Simulation summary

We ran GLLB-SC on tetragonal ordered Hf0.75Zr0.25O2 (P-4m2) (+3% biaxial strain in the (110) plane) and found that its effective mass of electrons is 1.15 m0. We ran SCAN on tetragonal Sr2ZrNbO6 (P4/mmm) (started as P4/mmm) (remark: doubtful: it includes the strain energy of another functional's geometry) and found that its enthalpy of formation is -3.4 eV per atom. We ran AM05 on YAl2BN4 (Cm) (at 6 GPa) and found that its effective mass of electrons is 0.88 m0. When BaCa (Pm-3m) is calculated with DFT-PBE, the V/N is 53 A^3/atom. When monoclinic YScAl2N4 (C2/m) is calculated with GW (G0W0 from PBEsol), the computed direct gap Eg,dir is 2.818 eV. When triclinic VAsO5 (P-1) is calculated with MACE-MPA-0+D3(BJ) (machine-learned potential) (remark: doubtful: it relaxed to a cell whose proportions differ from the given one's by over 8%), the V/N is 16 A^3/atom. When VAsO5 (P21/c) is measured, the volume is 11.92 Å³/atom (298 K, diffraction). We ran DFT-PBE on orthorhombic Hg2PbP2 (Cmcm) and found that its V/N is 24 A^3/atom. When monoclinic ordered Sn0.5GeSi1.5N4 (Pm) is calculated with DFT-PBE, the static k value is 10. When an isolated sheet of PtTe2 is calculated with PW91, the EA is 4.0 eV. We ran LDA+U on monoclinic ordered Hf0.5Zr0.5O2 (Pc) and found that its harmonic mean of the directional hole effective masses is 1.742 m0. When trigonal CoNiPI (P3m1) is calculated with PET-OMat-S (machine-learned potential), the V/N is 20 A^3/atom. When an isolated sheet of TiVO4 is calculated with DFT-PBE, the DOS within ~0.2 eV of EF is 0.559 states/eV per atom and the spin polarization near EF is 99.95 %.